Computed values

When face-centered cubic cobalt metal is calculated with PBE, the volume per atom is 10.9 Å³/atom. As measured, it has a volume of 11.17 Å³/atom (diffraction).
When Nb (Im-3m) is calculated with PBE, the volume per atom is 18.2 Å³/atom. In the lab, Nb (Im-3m) shows a volume of 18.07 Å³/atom (diffraction).
When Cr3WMo2N6 (Cm) (-2% uniaxial strain along [010]) is calculated with SevenNet-l3i5 (machine-learned potential), the volume per atom is 9.2 Å³/atom.
We ran PBE on ordered Cd$_{0.5}$Zn$_{0.5}$WO$_4$ (P2) and found that its volume per atom is 12.3 Å³/atom.
When ordered Y$_3$Sc$_{0.5}$Al$_{0.5}$N$_4$ (C2/m) (-1% uniaxial strain along [001]) is calculated with SevenNet-0 (machine-learned potential), the volume per atom is 13.6 Å³/atom.
We ran GFN1-xTB (tight binding) on ordered Sn$_{0.25}$Si$_{0.25}$Ge$_{0.5}$ (Cm) (+1% uniaxial strain along [100]) and found that its volume per atom is 25.3 Å³/atom.
When S2 Sn3 Te1 (I4/mmm) is calculated with r2SCAN+rVV10, the volume per atom is 26.9 Å³/atom.
We ran PBE+D3(BJ) on Sb2Te3 (R-3m) (-2% biaxial strain in the (0001) plane) and found that its volume per atom is 30.9 Å³/atom. In the lab, unstrained Sb2Te3 (R-3m) shows a volume of 31.97 Å³/atom (302 K, diffraction).
When Co2PdPtCu4 (P4mm) is calculated with revTPSS, the volume per atom is 12.1 Å³/atom.
We ran PBE on PtIr3GeSi3 (Pm) and found that its volume per atom is 15.1 Å³/atom.
We ran PBE+D3(BJ) on ordered In$_{0.5}$Ga$_{0.5}$Se (P3m1) (+1.5% biaxial strain in the (0001) plane) and found that its volume per atom is 27.4 Å³/atom.
When 2H-tungsten(IV) selenide (-0.75% biaxial strain in the (0001) plane) is calculated with PBE+D3(BJ), the volume per atom is 19.6 Å³/atom. When unstrained WSe2 (P63/mmc) is measured, the volume is 20.15 Å³/atom (diffraction).
We ran PET-OMAD-S (machine-learned potential) on BaHfInSi2 (Cmmm) and found that its volume per atom is 23.4 Å³/atom.
We ran r2SCAN on δ-TiH2 (Fm-3m) and found that its volume per atom is 7.1 Å³/atom. Measurements on it find a volume of 7.25 Å³/atom (diffraction).
When O6 Pb1 Sr1 Ti1 Zr1 (F$\bar{4}$3m) (+3.6% biaxial strain in the (001) plane) is calculated with PBE, the volume per atom is 14.1 Å³/atom.
We ran PBEsol on A15 Mo3Os (Pm-3n) (-2.4% biaxial strain in the (001) plane) and found that its volume per atom is 14.6 Å³/atom. In experiments on unstrained Mo3Os (Pm-3n), the volume is 15.33 Å³/atom (diffraction).
When Ir1 Si4 Ti3 (Pm) (-1.6% biaxial strain in the (001) plane) is calculated with PBEsol, the volume per atom is 14.0 Å³/atom.
When ordered Hf$_{0.5}$Zr$_{0.5}$S$_2$ (P$\bar{3}$m1) (-1.5% uniaxial strain along [1-100]) is calculated with PBE+D3(BJ), the volume per atom is 21.4 Å³/atom.
When As1 Ga6 P4 Sb1 (Pm) is calculated with GFN1-xTB (tight binding), the volume per atom is 23.7 Å³/atom.
We ran MACE-MPA-0 (machine-learned potential) on C1 N2 Nb1 Zr2 (Pm) and found that its volume per atom is 12.9 Å³/atom.
We ran PBE on Au1 In1 Mn2 (P4/mmm) (-1% biaxial strain in the (110) plane) and found that its volume per atom is 17.0 Å³/atom.
When C5 Hf6 (C2/m) (+2.4% biaxial strain in the (001) plane) is calculated with PBEsol, the volume per atom is 13.9 Å³/atom.
When Mo3 Ta2 W2 (C2/m) (-0.8% biaxial strain in the (001) plane) is calculated with EAM (force field), the volume per atom is 16.2 Å³/atom.
We ran PBE on ilmenite-type ZnSiO3 (R-3) and found that its volume per atom is 9.3 Å³/atom. When ZnSiO3 (C2/c) is measured, the volume is 11.05 Å³/atom (diffraction).
We ran PBE on lead metastannate (Amm2) and found that its volume per atom is 14.3 Å³/atom. When PbSnO3 (Fd-3m) is measured, the volume is 15.39 Å³/atom (diffraction).
When C1 Mo2 P3 Ru2 (P3m1) is calculated with r2SCAN, the volume per atom is 13.2 Å³/atom.
When Cu2 In1 O4 Sc1 (C2/m) (+2.4% biaxial strain in the (100) plane) is calculated with PBEsol, the volume per atom is 13.6 Å³/atom.
When Hf1 O6 Pb1 Sr2 (I4/m) is calculated with SevenNet-0 (machine-learned potential), the volume per atom is 14.6 Å³/atom.
We ran MACE-MPA-0 (machine-learned potential) on Mn1 Ni1 (R$\bar{3}$m) and found that its volume per atom is 11.4 Å³/atom. In experiments on Mn1 Ni1 (P4/mmm), the volume is 11.89 Å³/atom (diffraction).
When ordered GaTe$_{0.25}$Se$_{0.75}$ (P3m1) is calculated with PBE+D3(BJ), the volume per atom is 25.9 Å³/atom.
We ran PBE on Ga4B3P7 (Cm) and found that its volume per atom is 16.5 Å³/atom.
When TiNbMoSi6 (P2) (+2.4% biaxial strain in the (001) plane) is calculated with PET-OMAD-S (machine-learned potential), the volume per atom is 14.3 Å³/atom.